Computed values

crystal & space group & system & method & remark & top optical phonon [cm-1] & observed \\
\hline
MoPAs & C2/m, No. 12 & - & DFT-PBEsol & without LO-TO splitting & 418 & - \\
AgPbSeI & R3m & - & PET-MAD-S 1.6 (machine-learned potential) & without LO-TO splitting & 127 & - \\
orthorhombic CuGeO3 & - & -1% uniaxial strain parallel to [010] & HSE06+D3(BJ) & not the ground state; without LO-TO splitting & 902 & unstrained CuGeO3 (orthorhombic, non-dimerized, Pmma): highest zone-centre phonon 890.9 cm⁻¹ (single crystal, inelastic neutron scattering) \\
γ'-MoC & - & in the unit cell of MoN & DFT-r2SCAN & without LO-TO splitting & 734 & - \\